formula & space group & case & method & remark & result & measured \\
\hline
Cu2In2STe3 & C2 & under uniaxial strain of +2.4% in the [001] direction & HSE06 hybrid DFT & - & average volume per atom 28.2 Å^3/atom & - \\
lead hafnate (PbHfO3) & Ima2 & - & HSE06 hybrid DFT & - & calculated lowest direct bandgap 3.571 eV; harmonic mean of the directional hole effective masses 1.306 m_0 & PbHfO3 (perovskite, Pbam): band gap = 3.4 eV (optical measurement) \\
FeMn3Ti4 & P4/mmm & (100) in-plane biaxial strain of +2% & PET-OMat-S (machine-learned potential) & - & average volume per atom 13.6 Å^3/atom & - \\
Hf2Pt2S3Se5 & P3m1 & - & HSE12s & - & calculated electronic band gap 0.75 eV & - \\
AlIn3P2Sb2 & Amm2 & - & r2SCAN meta-GGA & - & ΔH_f -0.28 eV/atom & - \\
Ca4HgSTe4 & Immm & - & r2SCAN meta-GGA & - & average volume per atom 30.3 Å^3/atom & - \\
RbFeGaF6 & P312 & +2.4% shear strain between [0001] and [1-100] & mTASK & - & net magnetic moment μ 0.44 μB/atom & - \\
B2 MoW & - & (001) in-plane biaxial strain of -1% & TPSS & - & average volume per atom 15.5 Å^3/atom & - \\
CuNi6Os & P4/mmm & - & HSE12 & - & average volume per atom 11.0 Å^3/atom & - \\
C5H6N2O5 & P-1 & +2.4% equibiaxial strain in (001), other strain components zero & rVV10 & - & harmonic mean of the directional hole effective masses 2.293 m_0; strain energy 1.614 meV per atom; half-trace of the in-plane stress tensor (compression negative) 1.106 GPa & - \\
NaCuCdS2 & P3m1 & at 3 GPa & r2SCAN meta-GGA & - & calculated lowest direct bandgap 0.599 eV & - \\
Co6NiTa2V2 & P3m1 & (0001) in-plane biaxial strain of -3% & HSE06 hybrid DFT & - & density of electronic states g(E) within roughly 0.4 eV on either side of the Fermi level 0.374 states/eV per atom & - \\
copper(II) tantalate (CuTa2O6) & P4_2/mnm & - & DFT (PBEsol) & - & ΔH_f -2.36 eV/atom & - \\
BaS4Sr3 & P4/mmm & - & AM05 & - & harmonic mean of the directional hole effective masses 0.514 m_0; Voigt–Reuss–Hill shear modulus 31.39 GPa; Young's modulus (Voigt–Reuss–Hill average) 77.89 GPa; second-order elastic constant C11 89.47 GPa; second-order elastic constant C12 43.45 GPa & - \\
Co3Cr2Mn & C2/m & - & HISS & - & density of electronic states g(E) within roughly 0.2 eV on either side of the Fermi level 0.541 states/eV per atom & - \\
As2CuZr2 & P6_3/mmc & - & r2SCAN meta-GGA & - & density 7.310 g/cc; mean nearest-neighbour (NN) spacing 2.534 angstrom; unit cell dimension a 3.959 angstrom; lattice constant c 13.25 angstrom; average of the 3 shortest interatomic distances from the Cu site 2.286 angstrom & - \\
Mg4ZnS5 & R3m & +0.75% uniaxial strain along [11-20] & HSE06 hybrid DFT & - & avg. transverse strain ε_T -0.248 % & - \\
Ti5N4 & I4/m & - & MACE-MPA-0 (machine-learned potential) & without LO-TO splitting & highest optical phonon frequency at Γ 586 cm^-1 & - \\
Al5Ni2Ti & I4/mmm & - & r2SCAN meta-GGA & - & ΔH_f -0.59 eV/atom & - \\
CaMnSb2 & P4/nmm & (001) in-plane biaxial strain of +1.5% & Hartree-Fock & - & largest on-site spin moment 4.723 Bohr magnetons & - \\
BiSc5Te4 & Immm & - & DFT (PBEsol) & - & average volume per atom 24.8 Å^3/atom & - \\
B4C2RhRu3Y2 & C222 & - & r2SCAN meta-GGA & - & average volume per atom 12.4 Å^3/atom & - \\
PPt8Sc2 & P4/mmm & - & DFT (PBEsol) & - & average volume per atom 15.3 Å^3/atom & - \\
Co2Fe3Pd2 & I4mm & - & PET-OMat-S (machine-learned potential) & doubtful: it relaxed to a cell whose proportions differ from the given one's by over 8%; without LO-TO splitting & highest optical phonon frequency at Γ 261 cm^-1 & - \\
Al7PSb6 & I-4m2 & - & N12 & - & m_e* 0.24 m_0 & - \\
silver indium diselenide (AgInSe2) & R-3m & under uniaxial strain of +2% in the [11-20] direction & DFT (PBEsol) & - & average volume per atom 21.7 Å^3/atom & unstrained AgInSe2 (I-42d): volume = 27.00 Å³/atom (diffraction) \\
Ba3O9Ti2Zr & Pmm2 & pressure: 1.5 GPa & DFT (PBEsol) & - & average volume per atom 13.3 Å^3/atom & - \\
CrRb3Te4 & I-43m & (001) in-plane biaxial strain of -1% & DFT (PBEsol) & - & density of electronic states g(E) within roughly 0.2 eV on either side of the Fermi level 0.516 states/eV per atom; spin polarisation near the Fermi level 99.80 %; largest on-site spin moment 1.409 Bohr magnetons; strain energy 0.717 meV per atom; half-trace of the in-plane stress tensor (compression negative) -0.298 GPa & - \\
CaRhSe3 & Cmcm & (001) in-plane biaxial strain of +2% & r2SCAN meta-GGA & - & unit cell dimension a 3.851 angstrom; unit-cell parameter b 11.90 angstrom; lattice constant c 9.380 angstrom; density 5.869 g/cc; mean nearest-neighbour (NN) spacing 2.610 angstrom; distance from rhodium to the closest atom in its first coordination shell 2.483 angstrom & - \\
scandium(III) oxide (Sc2O3) & R-3 & - & AM05 & doubtful: it includes the strain energy of another functional's geometry & ΔH_f -3.46 eV/atom & Sc2O3 (Ia-3): formation enthalpy = -455.4 kcal/mol (298 K) \\
Hg2Mg3Se3Te2 & Cm & - & MACE-MPA-0 (machine-learned potential) & - & incompressibility 37 GPa & - \\
magnesium hexafluorotitanate (MgTiF6) & R-3 & - & DFT (PBEsol) & - & unit cell dimension a 5.442 angstrom; lattice constant c 13.35 angstrom; density 2.709 g/cc; mean nearest-neighbour (NN) spacing 1.881 angstrom & - \\